Ta₂O₅ (#59) / HSE06@PBE / calculated direct band gap 4.565 eV [experimental value: Ta2O5 (Amm2): band gap = 4.0 eV (powder, diffuse reflectance)]
cotunnite-type CaH₂, +2.25% shear strain between [001] and [100] / vdW-DF-C09 / calculated E_g 3.0 eV
NbTl₆AsSe₈ (#215), -2% biaxial strain in the (001) plane / HSE06@PBE / calculated direct band gap 1.597 eV
B2 ZnAg / DFT (PBEsol) / electronic density of states near the Fermi level (within about 0.2 eV) 0.251 states/eV per atom / mean Fermi speed 13.97 10⁵ m/s
CuO (#131) / DFT (PBE) / length of lattice vector a 2.944 Å / unit-cell parameter c 5.160 Å / crystal density 5.907 g/cm3 / mean NN distance 1.957 Å / shortest Cu–X distance (X in the first shell) 1.957 Å / longest Cu bond length in the first coordination shell 1.957 Å [experimental value: CuO (C2/c): density = 6.4 g/cm³ (293 to 298 K)]
LiBr, sheet / vdW-DF / calculated E_g 5.7 eV
InPb (#166), on the lattice of HgIn / DFT (PBEsol) / electronic density of states near the Fermi level (within about 0.2 eV) 0.502 states/eV per atom / mean Fermi speed 12.48 10⁵ m/s / intraband plasma frequency ω_p (isotropic average) 10.44 eV / Drude plasma frequency for light polarized in the basal plane 10.25 eV / ħω_p,c 10.81 eV / directionally averaged resistivity–mean free path product 6.788 10⁻¹⁶ Ω m²
AlGaCO (#156), +3.6% uniaxial strain along [0001], other dimensions held / MACE-MPA-0 (machine-learned potential) (remark: doubtful: it relaxed to a cell whose proportions differ from the given one's by over 8%) / elastic strain energy 2.448 meV/atom / uniaxial stress (tension positive) 1.108 GPa